Simulation summary

tetragonal ordered GaSb0.125As0.875 (P-42m)
functional: DFT-r2SCAN
calculated density: 5.32 g/cm³
energy of cohesion: 3.25 eV per atom

monoclinic B4O3N2(130) (Cm)
functional: DFT-r2SCAN
remark: may be polar
E_surf: 2.03 J/m^2

monoclinic ordered W1.5Mo0.5N3(012) (P21)
functional: DFT-r2SCAN
E_surf: 2.21 J/m^2

hexagonal Nb8Sn3C6 (niobium tin carbide) (P-6m2)
functional: r2SCAN+rVV10
shear modulus μ: 95 GPa
tensile modulus: 245 GPa

Cu2CdTiO4 (P2/c)
functional: DFT-HSE06
computed Eg: 2.63 eV

MgNiO3 (P-31c)
functional: r2SCAN+rVV10
calculated density: 4.71 g/cm³
energy above the convex hull of competing phases: 41 meV atom⁻¹
energy of cohesion: 4.81 eV per atom

monoclinic BiAsO3 (P21/c)
functional: an optimally tuned hybrid with spin-orbit coupling
computed Eg: 3.80 eV

α-cristobalite SiO2 (P41212)
functional: DFT-r2SCAN
average volume per atom: 14.3 Å^3/atom
experiment: volume 14.11 Å³/atom (10 K, diffraction)

Ti8W3N12 (C2/m)
functional: DFT-r2SCAN
average volume per atom: 9.9 Å^3/atom

triclinic CuV2O6 (copper vanadium oxide) (P-1)
functional: r2SCAN+U+rVV10
incompressibility: 45 GPa

Al2Te3 (Cmc21), carriers: holes
functional: DFT-HSE06
minimum effective mass of holes over all directions at the HSE06 level: 0.29 m₀
largest principal hole effective mass (HSE06): 3.20 m₀
assured hole density-of-states effective mass (HSE06): 0.78 m₀
Nv*K* for holes (HSE06): 1.5
assured hole Fermi surface complexity factor (HSE06): 1.5
minimum same-k energy spacing between the topmost valence band and the next near the valence band maximum in HSE06: 0.12 eV

Sr2RuMoO8 (I-4)
functional: DFT-r2SCAN
incompressibility: 73 GPa

hexagonal Sn3Ta2NbSe6 (tin tantalum niobium selenide) (P63)
functional: r2SCAN+rVV10
E_f: -0.70 eV per atom

triclinic Cs5In(CN2)3 (P1)
functional: DFT-r2SCAN
average volume per atom: 25.4 Å^3/atom

orthorhombic BeGa2P2Se (Pmn21)
functional: DFT-HSE06
net magnetic moment μ: 0.00 μ_B/atom

CsNi2SiO3(AsO4) (R-3)
functional: DFT-HSE06
computed lowest direct bandgap: 4.66 eV
calculated density: 4.89 g/cm³
energy above the convex hull of competing phases: 86 meV atom⁻¹